SevenNet-0 (machine-learned potential) run on KNaSbNbO₆ in F4̄3m (remark: doubtful: the cell and its end members may not have kept one structure) finished: E_mix (ref. K₂SbNbO₆ and Na₂SbNbO₆, both Fm3̄m) = 3.202 meV atom⁻¹
DFT-PBE run on Mg2SnGeO6 in R3, B substituting for Sn, 1 in 4 finished: calculated largest energy gap near the Fermi level = 1.851 eV, calculated energy separation between the highest filled and lowest empty states = 0.000 eV
HSE06@PBE run on RbBSe3 in P21/c, (010) surface, 18.4 Å film finished: calculated Eg = 2.6 eV
PBE+D3(BJ) run on titanium disulphide (TiS₂) in P3̄m1 finished: V/N = 18 A^3/atom; vs lab value: volume 19.14 Å³/atom (diffraction)
DFT-PBE run on HfZrGe₂O₈ in C2, In at the Ge position (site 1 of 2), 1 in 4 finished: cell spin magnetic moment = 1.001 μB, largest atomic spin magnetic moment = 0.068 μB
DFT-PBEsol run on (100)-oriented rutile vanadium(IV) oxide surface in P4₂/mnm, 9.1 Å film finished: work function = 5.7 eV; vs lab value: VO2 (P21/c): work function 4.81 eV
DFT-PBEsol run on GaAlAs₂ in P3m1, Hg at the Ga position (site 3 of 3), 1 in 9 finished: cell length a = 4.013 Å, c lattice constant = 19.96 Å, avg. dopant–NN distance (4 neighbors) = 2.601 Å, volume change per atom = 0.922 %
DFT (LDA) run on rhombohedral K₂Sn₂O₃ finished: heat of formation = -1.7 eV/atom
DFT (LDA) run on PbO-type ferrous telluride, neutral Te-site vacancy, 32-atom cell finished: density of states within about 0.4 eV of the Fermi energy = 0.734 states/eV per atom, spin polarisation near the Fermi level = 11.11 %, cell spin magnetic moment = 37.39 μB, largest atomic spin magnetic moment = 2.526 μB
PBEsol+D3 run on (010)-oriented CaMgC₄ surface in Cm, 7.4 Å film finished: IP = 6.0 eV
PET-OMat-S (machine-learned potential) run on Se₃S₅ in I4/mmm finished: V/N = 19 A^3/atom
DFT-PBEsol run on BiSbMnFeO6 in R3 finished: V/N = 12 A^3/atom